Calculated properties

Experimentally, V2Te2O9 (Fdd2) has an optical gap of 2.0 eV (roughly, from the cutoff near 620 nm, at an unstated temperature, by optical transmission, on a single crystal). We ran HSE06 on orthorhombic V2Te2O9 in Fdd2, #43 and found that its theoretical band gap is 3.50 eV. We ran r²SCAN on orthorhombic TaNbW2 in Immm, #71 and found that its theoretical band gap is 0.00 eV. In the lab, GaSe (phase not stated) shows a band gap of 2.05 eV (298 K). We ran HSE06 on γ′-gallium selenide and found that its theoretical band gap is 1.70 eV. When monoclinic InIr2O6 in P21/m, #11 is calculated with HSE06, the theoretical band gap is 0.63 eV.